Q: What does PBEsol give for In5Al2As5P2 in R3m?
A: The mean atomic volume is 25.8 Å³ per atom.

Task: estimate the PET-OMat-S (machine-learned potential) result for KAuC$_2$ in P4$_2$/mmc.
Answer: mean atomic volume 26.4 Å³ per atom

Task: estimate the r2SCAN result for Cs2TlTaSe4 in I-42m.
Answer: mean atomic volume 37.8 Å³ per atom

Measurements on AgGaTe2 (I-42d) find a volume of 29.51 Å³/atom (diffraction).
Q: What does TPSSh give for AgGaTe2 in I-42d?
A: The mean atomic volume is 30.9 Å³ per atom.

Q: What does PBEsol give for Zr$_2$RuRh in Fm$\bar{3}$m?
A: The mean atomic volume is 17.1 Å³ per atom.

Q: What does r2SCAN give for NbPtCuAl in F$\bar{4}$3m?
A: The mean atomic volume is 15.0 Å³ per atom.

Q: What does PBEsol give for Li$_4$ZrS$_4$ in I$\bar{4}$2m?
A: The mean atomic volume is 21.6 Å³ per atom.

Q: What does r2SCAN+D3(BJ) give for ordered TaSe$_{0.75}$S$_{1.25}$ in P3m1?
A: The mean atomic volume is 20.4 Å³ per atom.